Calculated properties

Ba2Ge (Pnma) / GGA-PBE / volume 39.9 Å³/atom; vs lab value: volume = 38.42 Å³/atom (diffraction)
WSeTe (P-3m1) / HSE03 / calculated band gap 0.95 eV